{"compound": "monoclinic ordered Si₀.₅Ge₂.₅N₄", "space_group": "Pm, no. 6", "system": "-1.5% biaxial strain parallel to (001)", "method": "DFT-PBEsol", "volume [Å³/atom]": 11.8}
{"compound": "CdHgTe2", "space_group": "P3m1", "method": "Stillinger-Weber (force field)", "volume [Å³/atom]": 33.8}
{"compound": "hexagonal CoCuIn", "space_group": "P6₃/mmc, no. 194", "method": "MACE-MPA-0 (machine-learned potential)", "volume [Å³/atom]": 14.6}
{"compound": "trigonal CuZn₅O₆", "space_group": "P3m1, no. 156", "method": "MACE-MPA-0 (machine-learned potential)", "volume [Å³/atom]": 12.3}
{"compound": "BaSrNb2O6", "space_group": "Fm-3m", "system": "+0.5% biaxial strain in the (001) plane", "method": "CHGNet 0.3.0 (machine-learned potential)", "volume [Å³/atom]": 14.1}
{"compound": "rhombohedral ordered ScIn₀.₅Ga₀.₅O₃", "space_group": "R3, no. 146", "system": "+1.5% biaxial strain parallel to (0001)", "method": "DFT-PBEsol", "volume [Å³/atom]": 11.6}
{"compound": "tetragonal MgO (magnesium oxide)", "space_group": "P4/mmm, no. 123", "method": "rev-vdW-DF2", "volume [Å³/atom]": 16.1, "measured": "MgO (Fm-3m): volume = 9.34 Å³/atom (diffraction)"}
{"compound": "trigonal ordered ZnS₀.₈₇₅Te₀.₁₂₅", "space_group": "P3m1, no. 156", "system": "under uniaxial strain of +1.2% in the [11-20] direction", "method": "MACE-MPA-0 (machine-learned potential)", "volume [Å³/atom]": 21.3}
{"compound": "trigonal TaW₂Mo₃C₆", "space_group": "P3m1, no. 156", "method": "DFT-PBE", "volume [Å³/atom]": 10.6}
{"compound": "Pb2ZrTiO6", "space_group": "R3m", "method": "vdW-DF-cx", "volume [Å³/atom]": 13.4}
{"compound": "Cu3Au-type Ni₃In", "method": "MACE-MPA-0 (machine-learned potential)", "volume [Å³/atom]": 13.1}
{"compound": "beta-tin monosulfide", "system": "under uniaxial strain of +2.4% in the [001] direction", "method": "rev-vdW-DF2", "volume [Å³/atom]": 24.3, "measured": "unstrained SnS (Pnma): volume = 24.19 Å³/atom (diffraction)"}
{"compound": "rhombohedral MnS (manganese sulfide)", "space_group": "R-3m, no. 166", "system": "-2.25% biaxial strain parallel to (0001)", "method": "DFT-PBE", "volume [Å³/atom]": 16.4, "measured": "unstrained MnS (F-43m): volume = 21.95 Å³/atom (diffraction)"}
{"compound": "β-gallium nitride", "system": "under uniaxial strain of -1.5% in the [111] direction", "method": "GFN1-xTB (tight binding)", "volume [Å³/atom]": 12.8, "measured": "unstrained GaN (P63mc): volume = 11.52 Å³/atom (diffraction)"}
{"compound": "orthorhombic ZnSiN2", "space_group": "Pna21", "method": "DFT (r2SCAN)", "volume [Å³/atom]": 10.3}
{"compound": "hexagonal HfWN₂", "space_group": "P-6, no. 174", "method": "SevenNet-l3i5 (machine-learned potential)", "volume [Å³/atom]": 11.8}
{"compound": "cubic TlPbI₃ (thallium lead iodide)", "space_group": "Pm-3m, no. 221", "method": "DFT-PBE", "volume [Å³/atom]": 51.1, "measured": "TlPbI3 (Cmcm): volume = 40.81 Å³/atom (diffraction)"}
{"compound": "Ti3VSi4", "space_group": "Pmmm", "method": "DFT-PBEsol", "volume [Å³/atom]": 13.8}
{"compound": "tetragonal MnFeCo", "space_group": "I4mm, no. 107", "system": "under uniaxial strain of -1% in the [110] direction", "method": "vdW-DF-cx", "remark": "doubtful", "volume [Å³/atom]": 10.2}
{"compound": "InPS4", "space_group": "I-4", "method": "DFT-PBEsol", "volume [Å³/atom]": 23.9, "measured": "volume = 23.87 Å³/atom (diffraction)"}
{"compound": "InSb (indium antimonide)", "system": "+2% biaxial strain parallel to (111)", "method": "DFT-PBE", "volume [Å³/atom]": 37.6, "measured": "unstrained InSb (F-43m): volume = 34.12 Å³/atom (diffraction)"}
{"compound": "Cr3Ni2Ge", "space_group": "I-42d", "method": "DFT-PBE", "volume [Å³/atom]": 12.9}
{"compound": "monoclinic CSi₇", "space_group": "Pm, no. 6", "system": "under uniaxial strain of -1.5% in the [100] direction", "method": "MACE-MPA-0 (machine-learned potential)", "volume [Å³/atom]": 17.5}
{"compound": "hexagonal GaBNSb", "space_group": "P-6m2, no. 187", "method": "vdW-DF-cx", "volume [Å³/atom]": 17.7}